DFT results

CaCN2 (R-3m), under biaxial strain of +1% in the (0001) plane | PBE0@PBE | calculated lowest direct band-gap energy E_dir 6.338 eV
ordered Ga0.75Al0.125In0.125P (Pm) | HSE06@PBE | calculated lowest direct band-gap energy E_dir 2.114 eV
ordered Ge0.75Si0.25O2 (R-3), under biaxial strain of -3% in the (10-10) plane | r²SCAN | calculated lowest direct band-gap energy E_dir 2.946 eV
SeBr (Aea2) | GW (G0W0@PBE) | calculated lowest direct band-gap energy E_dir 2.165 eV
SrAl2TiO6 (I-42m) | r²SCAN+rVV10 | calculated lowest direct band-gap energy E_dir 1.896 eV
WMoTe4 (P-6m2), -0.5% biaxial strain in the (0001) plane | HSE06@PBE | calculated lowest direct band-gap energy E_dir 1.511 eV
ordered Si0.5Ge0.5 (Imm2) | RPBE | calculated lowest direct band-gap energy E_dir 0.515 eV
MoSeTe (P6_3mc) | GW (G0W0@LDA) (remark: doubtful) | calculated lowest direct band-gap energy E_dir 1.435 eV
ordered Sn0.5Ge0.5Si2N4 (Pm), +2.4% [100] uniaxial strain, lateral dimensions fixed | PBE+D3 | calculated lowest direct band-gap energy E_dir 2.638 eV
high quartz (SiO2), under biaxial strain of +4.5% in the (0001) plane | WC | calculated lowest direct band-gap energy E_dir 5.936 eV [measured: unstrained SiO2 (P42/mnm): optical gap = 8.75 eV (single crystal, 290 K, optical absorption threshold)]
InNbO4 (P-4m2), at 6 GPa | r²SCAN | calculated lowest direct band-gap energy E_dir 2.780 eV
Li2P3 (C2/m), at 4.5 GPa | PBE+D3(BJ) | calculated lowest direct band-gap energy E_dir 0.815 eV
Pb3SrNb2O9 (P-3m1), on the lattice of Ba3SrNb2O9 | BLYP | calculated lowest direct band-gap energy E_dir 2.468 eV
rock salt NaI, under biaxial strain of +2.4% in the (001) plane | GW (G0W0@LDA) | calculated lowest direct band-gap energy E_dir 5.562 eV [measured: unstrained NaI (Fm-3m): band gap = 5.8 eV]
TiSn2S3Se3 (P3m1), -1.5% biaxial strain in the (0001) plane | HSE | calculated lowest direct band-gap energy E_dir 0.981 eV
SiSn (R-3m) | HSE06@PBE | calculated lowest direct band-gap energy E_dir 0.823 eV
AlBAs2 (P3m1), in the GaBAs2 lattice | PBE+D3 | calculated lowest direct band-gap energy E_dir 0.243 eV
Cs3NbAl2Ge3 (P-62m) | optB88-vdW (remark: doubtful: the gap is so narrow that the bands may be crossed or inverted) | calculated lowest direct band-gap energy E_dir 0.120 eV
Ga5BAs6 (P3m1) | HSE | calculated lowest direct band-gap energy E_dir 0.668 eV
ordered Mg0.5Zn0.5O (P3m1), uniaxial strain ε = +3% along [0001] | HSE06@PBE | calculated lowest direct band-gap energy E_dir 3.497 eV [measured: Mg0.5Zn0.5O (alloy, P63mc): band gap = 4.5 eV (film)]
cubic perovskite CsCdCl3 | HSE | calculated lowest direct band-gap energy E_dir 3.151 eV [measured: CsCdCl3 (P63/mmc): optical gap = 4.75 eV (optical absorption)]
Si5C3 (P-43m), under biaxial strain of +1.5% in the (001) plane | HSE | calculated lowest direct band-gap energy E_dir 0.261 eV
PdSeS (Pca21), -1.5% biaxial strain in the (010) plane | rev-vdW-DF2 (remark: doubtful: the gap is so narrow that the bands may be crossed or inverted) | calculated lowest direct band-gap energy E_dir 0.677 eV [measured: unstrained PdSeS (alloy, Pbca): band gap = 0.65 eV]
Ca2PbZrO6 (Fm-3m) | r²SCAN | calculated lowest direct band-gap energy E_dir 3.530 eV